Simulation summary

| Crystal | Symmetry | System | Theory | Remark | Result | expt. |
|---|---|---|---|---|---|---|
| trigonal ordered Si0.5Ge0.5 | P3m1, no. 156 | As dopant on a Ge site (site 5 of 6), 1 in 18 | PBEsol | - | calculated widest gap near the Fermi level 0.239 eV; calculated gap between filled and empty levels 0.000 eV | Si0.5Ge0.5 (alloy, amorphous): optical gap = 1.43 eV (film, hydrogenated a-Si,Ge:H, about 50 at.% Ge, magnetron sputtered, Tauc plot) |
| rhombohedral HfZrNi2Sn2(11-20) surface | R3m, no. 160 | 6.4 Å film | LDA | - | mean distance to the nearest neighbour 2.536 Å; distance between the film's outermost nuclei 4.491 Å; shortest distance between two atoms 2.484 Å | - |
| rhombohedral Mn2SbPSe6 | R3, no. 146 | freestanding sheet, 1 layer | PBEsol | - | net moment 0.80 μB/atom | - |
| anatase-type zirconium dioxide | I4_1/amd, no. 141 | - | rigid-ion Morse (force field) | - | bulk modulus 201 GPa | ZrO2 (ZrO2 type, 7-coordinated, P21/c): bulk modulus = 210 GPa |
| orthorhombic PdNiGeSi | Pmm2, no. 25 | - | SevenNet-0 (machine-learned potential) | without LO-TO splitting | top optical phonon 278 cm-1 | - |
| HfTaC2 | R-3m | neutral Hf vacancy, 28-atom cell, from the pure elements | PBE | doubtful: it includes the strain energy of another functional's geometry | defect formation energy 6.15 eV | - |
| Si5GeN8 | Pm | neutral Si interstitial, 28-atom cell | r2SCAN | - | largest shift of a host atom 0.265 Å | - |
| monoclinic Y2AlSi2 | C2/m, no. 12 | Ga dopant on a Si site, 1 in 14 | r2SCAN | - | lattice constant a 7.012 Å; lattice constant b 8.780 Å; lattice constant c 4.088 Å; mean distance from the doped site to its 3 nearest neighbours 2.558 Å; change in volume per atom 0.420 % | - |
| monoclinic Sc5InN6(100) surface | C2/m, no. 12 | 4.8 Å film | PBE | - | work function 3.07 eV | - |
| monoclinic BiSb3Te6 | Pm, no. 6 | - | PET-OMat-S+D3(BJ) (machine-learned potential) | - | lowest optical phonon at the zone centre (negative if imaginary) 36.56 cm⁻¹ | - |
| hexagonal CoCu(11-20) surface | P-6m2, no. 187 | 4.9 Å film | MACE-MPA-0 (machine-learned potential) | - | surface energy 1.83 J/m2 | - |
| monoclinic ordered GeS0.5Se0.5 | P2_1/m, no. 11 | freestanding sheet, 3 layers | rev-vdW-DF2 | - | mean distance to the nearest neighbour 2.486 Å; height between the outermost atoms 13.38 Å; mean spacing of the layers 5.375 Å | - |
| Mo2WO9 | Cmmm | - | r2SCAN | doubtful: the cell and its end members may not have kept one structure | energy of mixing from WO3 and MoO3 in the P6/mmm structure 0.942 meV/atom | - |
| trigonal InGa2P3(11-20) surface | P3m1, no. 156 | 5.9 Å film | PBE+D3(BJ) | - | ionization energy 5.19 eV | - |
| elemental silver (Ag) | - | (111) surface slab, about 12 Å thick, with Cu for the outermost Ag | r2SCAN | doubtful | work function 4.44 eV | - |
| NaH | Fm-3m | (110) surface, 8.5 Å film | HSE06 | - | electron affinity 1.15 eV | - |
| tetragonal Mg2AsH | P4/mmm, no. 123 | neutral H self-interstitial, 32-atom cell, from the pure elements | PBEsol | - | defect formation energy 1.42 eV | - |
| β-tin(IV) nitride(0001) surface | - | 8.6 Å film | r2SCAN | doubtful: it includes the strain energy of another functional's geometry | surface energy 1.84 J/m2 | - |
| monoclinic FeTaSe4 | Cm, no. 8 | freestanding sheet, 1 layer | r2SCAN+rVV10 | - | density of states within about 0.2 eV of the Fermi level 0.238 states/eV per atom | - |
| cubic Ag8S3O | F-43m, no. 216 | - | PBE | - | density 5.457 g/cm³; mean distance to the nearest neighbour 2.251 Å; lattice constant a 10.59 Å; mean distance from O to its 4 nearest neighbours 2.167 Å; mean distance from S to its 4 nearest neighbours 2.334 Å | - |
| tetragonal MnCuInAl(110) surface | P4mm, no. 99 | 4.2 Å film | PBE | doubtful | spin polarisation near the Fermi level -41.71 % | - |
| ZnNi2O4 | Fd-3m | - | PBEsol+U | - | net moment 0.29 μB/atom | - |
| MgGeO3 | C2/m | (001) surface, 11.9 Å film | HSE06@PBE | - | calculated band gap 4.19 eV | bulk MgGeO3 (Pbca): optical gap = 5.68 eV (polycrystal, 295 K, diffuse reflectance) |
| zinc-blende silicon carbide | - | - | r2SCAN | - | volume 10.4 Å³/atom | volume = 10.35 Å³/atom (diffraction) |
| Ta2Nb4C3 | C2/m | neutral Ta-on-Nb antisite (site 1 of 2), 27-atom cell | PBE | - | density of states within about 0.4 eV of the Fermi level 0.404 states/eV per atom | - |
| rock-salt ZrN | Fm-3m | neutral B interstitial, 32-atom cell, N-rich | PBEsol | doubtful | defect formation energy 3.93 eV | - |
| tetragonal MoCrAl | I4mm, no. 107 | Si dopant on an Al site, 20% Si | PBEsol | - | density of states within about 0.4 eV of the Fermi level 0.759 states/eV per atom | - |
| monoclinic Na4B2O5 | C2/c, no. 15 | - | PBE | - | energy of formation -2.10 eV/atom | - |
| white tin (tin) | - | (110)-oriented surface, 6.3 Å film | PBE | - | work function 4.03 eV | Sn (I41/amd): work function = 4.42 eV |
| CoAl3 | P4/mmm | (110) surface, 7.8 Å film | PBE | - | work function 4.52 eV | - |
| monoclinic AlB5N6 | Cm, no. 8 | neutral interstitial O, 36-atom cell | HSE06 | - | calculated widest gap near the Fermi level 3.461 eV; calculated gap between filled and empty levels 3.461 eV | - |
| orthorhombic ordered W0.5Mo0.5(010) surface | Cmmm, no. 65 | 8.9 Å film | PBEsol | - | mean distance to the nearest neighbour 2.662 Å; distance between the film's outermost nuclei 6.535 Å; shortest distance between two atoms 2.656 Å | - |